Simulation summary

Calculations on glaserite-type K3NaSe2O8 (P-3m1) with HSEsol yield a calculated widest gap near the Fermi level of 5.872 eV and a calculated gap between filled and empty levels of 5.872 eV.
With PBE0, we obtain for antimony replacing selenium in beta-indium monoselenide (1 of 16 replaced) a calculated widest gap near the Fermi level of 0.805 eV and a calculated gap between filled and empty levels of 0.000 eV. In the lab, undoped InSe (P63/mmc) shows a band gap of 1.34 eV (12 K, photoluminescence).